PBEsol run on InSb-IV (Cmcm, no. 63), neutral point defect Va_In (site 1 of 2), 24-atom cell finished: average outward relaxation of the first-neighbor shell around the defect = -0.083 angstrom, maximum host-atom displacement Δr_max = 1.045 angstrom
PBE run on Si3GeO8 (C2) finished: reciprocal of the direction-averaged inverse hole effective mass = 2.414 m_e, SiO₂–GeO₂ mixing energy (P41212 endmembers as reference) = 7.026 meV per atom
MACE-MPA-0 (machine-learned potential) run on tetragonal ZrGeO₄ (I4₁/a, no. 88) finished: V/N = 10.9 Å³ per atom; vs measured: volume = 10.41 Å³/atom (diffraction)
LDA run on orthorhombic Ta₂O₅ (Cmmm, no. 65), point defect Zr_Ta, 25% Zr finished: lattice parameter a = 3.850 angstrom, b = 13.09 angstrom, c = 3.870 angstrom, mean distance between the dopant and its 6 nearest neighbours = 2.071 angstrom, relative change in volume per atom = 2.206 %
WC run on zinc blende GaP(110), 11.7 Å film finished: EA = 4.14 eV; vs measured: electron affinity = 3.45 eV (single crystal, (110) face, cleaved surface, approximate preliminary value, photoemission)
rVV10 run on CdI2-type MgI₂ (P-3m1, no. 164), 2D slab, 3 layers finished: calculated electronic band gap = 3.42 eV
PBE run on tetragonal Mg₄P₂Se (P4/mmm, no. 123), point defect Bi_Mg (next to 2 P and 2 Se), 1 in 16 finished: electronic DOS in a window of about ±0.4 eV centered on the Fermi energy = 0.343 states/eV per atom
PBEsol run on NiAl, (110) thin film, about 8 Å thick, with Pt for the outermost Al finished: electronic DOS in a window of about ±0.2 eV centered on the Fermi energy = 0.796 states/eV per atom
HSE03 run on rhombohedral K₄ZnP₂ (R-3m, no. 166), under +3% of biaxial strain in the (0001) plane (on the ordered crystal's own axes) finished: calculated maximum gap around the Fermi energy = 1.389 eV, calculated gap between the highest occupied and lowest unoccupied levels = 1.389 eV
PBEsol run on orthorhombic TiSi(010) (Cmmm, no. 65), 6.2 Å film finished: mean nearest-neighbour (NN) spacing = 2.622 angstrom, geometric slab thickness excluding atomic radii = 4.117 angstrom, separation of the closest pair of atoms = 2.621 angstrom
PBEsol+SOC run on rhombohedral Bi(0001) (R-3m, no. 166), 11.6 Å film (remark: doubtful: it includes the strain energy of another functional's geometry) finished: surface energy γ = 0.26 J/m2; vs measured: Bi (phase not stated): mean surface energy = 0.501 J/m² (509 to 518 K)
HSE06@PBE run on zinc blende GaN(110) (F-43m, no. 216), 4.8 Å film finished: calculated electronic band gap = 2.42 eV; vs measured: bulk GaN (zincblende, F-43m): band gap = 3.3 eV (0 K, direct)
r2SCAN run on LiCu2F5 (Cmcm), (001) surface, 9.7 Å film finished: highest spin magnetic moment among all atomic sites = 0.765 Bohr magnetons
PBE run on TiMo, (010) film, about 12 Å thick ({110} on the underlying cubic axes), with Ni for the outermost Ti finished: net magnetic moment μ = 0.10 Bohr magnetons per atom
PBEsol run on Fe3Co3O8 (R-3m), neutral Co vacancy (6-fold site), 28-atom cell, from the pure elements finished: formation enthalpy = 1.04 eV
LDA run on rhombohedral AlBAs₂ (R3m, no. 160) finished: lattice parameter a = 3.646 angstrom, c = 18.46 angstrom